We ran BEEF-vdW on crednerite CuMnO2 (remark: in its own antiferromagnetic order) and found that its net magnetization is 0.0 Bohr magnetons per atom. We ran r2SCAN on tetragonal RhTi (space group P4/mmm, no. 123) (remark: in its own antiferromagnetic order) and found that its net magnetization is 0.0 Bohr magnetons per atom. When monoclinic LiO8W2Yb (space group P2/c, no. 13) is calculated with PBE, the net magnetization is 0.1 Bohr magnetons per atom. When cubic C6Cr23 (space group Fm-3m, no. 225) is calculated with PBEsol, the net magnetization is 0.0 Bohr magnetons per atom. We ran r2SCAN0 on cubic Ca3Cr2O12Si3 (space group Ia-3d, no. 230) (remark: in its own antiferromagnetic order) and found that its net magnetization is 0.0 Bohr magnetons per atom. When C15 Co2Hf is calculated with r2SCAN, the net magnetization is 0.7 Bohr magnetons per atom. We ran BEEF-vdW on hexagonal AgGeYb (space group P-62m, no. 189) and found that its net magnetization is 0.0 Bohr magnetons per atom. Experiment gives Co2B (I4/mcm) a saturation moment per atom of 0.507 μB (printed per 3d atom). We ran LAK on Co2B (space group I4/mcm) and found that its net magnetization is 1.0 Bohr magnetons per atom. When tetragonal La5Si3 (space group I4/mcm, no. 140) is calculated with optB86b-vdW, the net magnetization is 0.0 Bohr magnetons per atom. We ran MS2 on orthorhombic CoP and found that its net magnetization is 0.1 Bohr magnetons per atom. We ran vdW-DF3-opt2 on L10 AlTi and found that its net magnetization is 0.0 Bohr magnetons per atom. When MoI2 (space group Cmce) is calculated with PBE+D3, the net magnetization is 0.0 Bohr magnetons per atom. In the lab, MnSe2 (P-3m1) shows a saturation moment per atom of 1.3 μB (monolayer, film, approximate, MBE-grown on GaSe-seeded GaAs). We ran PBE0 on pyrite-type MnSe2 (space group Pa-3) (remark: in its own antiferromagnetic order) and found that its net magnetization is 0.0 Bohr magnetons per atom. We ran optB88-vdW on B1 CNb and found that its net magnetization is 0.0 Bohr magnetons per atom. When marcasite-type FeSe2 is calculated with LDA, the net magnetization is 0.0 Bohr magnetons per atom. In the lab, GdIr2 (Fd-3m) shows a net moment of 2.33 μB/atom (roughly, by magnetic measurements). We ran r2SCAN+rVV10 on cubic Laves phase GdIr2 and found that its net magnetization is 2.4 Bohr magnetons per atom. We ran revPBE on Cs (space group Im-3m) and found that its net magnetization is 0.0 Bohr magnetons per atom. We ran optB88-vdW on szomolnokite (FeSO4·H2O) (space group C2/c, no. 15) (remark: in its own antiferromagnetic order) and found that its net magnetization is 0.0 Bohr magnetons per atom. We ran LDA on Pt and found that its net magnetization is 0.0 Bohr magnetons per atom. When B2 RuZr is calculated with r2SCAN0, the net magnetization is 0.0 Bohr magnetons per atom. Experimentally, As2EuIn2 (P63/mmc) has a saturation moment per atom of 1.38 μB (single crystal, in a saturating field, 2 K, magnetization isotherm). When hexagonal As2EuIn2 (space group P63/mmc, no. 194) is calculated with r2SCAN+rVV10, the net magnetization is 1.4 Bohr magnetons per atom. We ran MS2 on hexagonal Pb3Sc5 (space group P63/mcm, no. 193) and found that its net magnetization is 0.0 Bohr magnetons per atom. When Ti2AlC MAX phase (space group P63/mmc) is calculated with r2SCAN0, the net magnetization is 0.1 Bohr magnetons per atom. We ran PBEsol on ilmenite CoO3Ti (remark: in its own antiferromagnetic order) and found that its net magnetization is 0.0 Bohr magnetons per atom.